{"formula": "Mg4Cu4As3P", "sg": "I4mm", "xc": "rMS-RPBEl", "density of states within about 0.4 eV of the Fermi energy [states/eV per atom]": 0.062, "mixing energy relative to MgCuAs and MgCuP in the P4/nmm structure [meV per atom]": 4.289}
{"formula": "Fe5Ni", "sg": "P4/mmm", "case": "-3% strain applied along the [001] axis", "xc": "PBEsol+DMFT", "remark": "not the ground state", "theoretical band-gap energy [eV]": 0.00}
{"formula": "hexagonal Y2O3", "sg": "P-3m1", "case": "+0.8% isotropic strain within the (0001) plane", "experimental value": "unstrained Y2O3 (Ia-3): band gap 5.8 eV", "xc": "DD-r2SCANH", "theoretical minimum direct band gap [eV]": 7.107}
{"formula": "Sr4BaTe5", "sg": "I4/mmm", "xc": "PET-OMat-S (machine-learned potential)", "E_f [eV per atom]": -1.75}
{"formula": "CaPdAlSi2", "sg": "I-4m2", "case": "+1.2% isotropic strain within the (100) plane", "xc": "DFT-r2SCAN", "remark": "without LO-TO splitting", "top zone-centre optical mode [1/cm]": 421}
{"formula": "BeZnCd4Se6", "sg": "Cm", "xc": "HSE12s+SOC", "volume per atom [Å³/atom]": 25.5}
{"formula": "LiYOSe", "sg": "R3m", "xc": "r2SCAN+D3(BJ)", "remark": "without LO-TO splitting", "top zone-centre optical mode [1/cm]": 390}
{"formula": "ZrGa2Al3", "sg": "P-4m2", "xc": "DFT-r2SCAN", "density of states within about 0.4 eV of the Fermi energy [states/eV per atom]": 0.365, "maximum zone-centre phonon frequency ω_max of the modelled cell [1/cm]": 331.5}
{"formula": "spinel MgIn2Se4", "xc": "PET-OMat-S (machine-learned potential)", "orientation-averaged phonon thermal conductivity at 300 K [W/m-K]": 2.358, "orientation-averaged phonon thermal conductivity at 300 K for isotopically pure material [W/m-K]": 2.368}
{"formula": "SrSnO3", "sg": "C2/m", "case": "lattice fixed to that of CaSnO3", "experimental value": "unstrained SrSnO3 (Pnma): optical gap 4.1 eV (roughly, an indirect gap, at an unstated temperature)", "xc": "HISS", "theoretical band-gap energy [eV]": 5.04}
{"formula": "Sr6As3P", "sg": "Cm", "xc": "PET-MAD-S 1.6 (machine-learned potential)", "remark": "doubtful: it relaxed to a cell whose proportions differ from the given one's by over 8%", "incompressibility [GPa]": 23}
{"formula": "YCo2Ni2Sn", "sg": "Cmmm", "xc": "SCAN+rVV10", "volume per atom [Å³/atom]": 15.3}
{"formula": "Ta2CrMn2Co", "sg": "C2/m", "xc": "DFT-PBEsol", "density of states within about 0.2 eV of the Fermi energy [states/eV per atom]": 1.343}
{"formula": "Hf2V3Cr", "sg": "R-3m", "xc": "DFT-r2SCAN", "ρ [g/cm³]": 9.871, "average nearest-neighbor distance ⟨d_NN⟩ [Å]": 2.608, "a-axis lattice constant [Å]": 5.281, "c [Å]": 11.74, "mean distance between the hafnium site and the 16 closest atoms [Å]": 3.036}
{"formula": "TiFe2Ga", "sg": "Fm-3m", "xc": "MS2", "net spin moment [μB per atom]": 0.19}
{"formula": "GeSc2Te4", "sg": "R-3m", "xc": "r2SCAN+rVV10", "remark": "without LO-TO splitting", "top zone-centre optical mode [1/cm]": 250}